DFT results

C15 HfCo2 (Fd-3m), +3% uniaxial strain along [001]
functional: DFT (PBE)
volume per atom: 14 Å³/atom
measured: unstrained HfCo2 (Fd-3m): volume 13.68 Å³/atom (diffraction)